First-principles data

Crystal & Symmetry & System & Theory & Volume [Å³ per atom] & measured \\
\hline
Li3TaO4 & C2/m & -2% biaxial strain in the (001) plane & PET-MAD-S 1.6 (machine-learned potential) & 9.0 & unstrained Li3TaO4 (C2/c): volume = 9.39 Å³/atom (diffraction) \\
CsYLuF7 & Amm2 & - & GGA-PBEsol & 17.1 & - \\
V$_2$Ta & P$\bar{3}$m1 & - & PET-MAD-S 1.6 (machine-learned potential) & 15.2 & V2Ta (Fd-3m): volume = 15.29 Å³/atom (diffraction) \\
CdZnSSe & P3m1 & - & HSE & 24.3 & - \\
CsLi2P & R-3m & - & GGA-PBEsol & 24.6 & - \\
Zr$_2$PdZn$_3$In$_2$ & P$\bar{4}$m2 & - & r²SCAN & 17.9 & - \\
TlTaF$_6$ & Fm$\bar{3}$m & - & r²SCAN & 26.2 & - \\
NbNi$_2$ & Cmcm & (001) in-plane biaxial strain of +1.6% & SevenNet-0 (machine-learned potential) & 13.2 & - \\
ZrV$_4$W & F$\bar{4}$3m & - & rev-vdW-DF2 & 15.1 & - \\
CsAgHgSe$_2$ & I$\bar{4}$m2 & - & LAK & 31.3 & - \\
LaIrGe3 & I4mm & - & vdW-DF-C09 & 19.9 & - \\
Cu2ScAlSe4 & I-42m & +1% biaxial strain in the (001) plane & GGA-PBEsol & 22.5 & - \\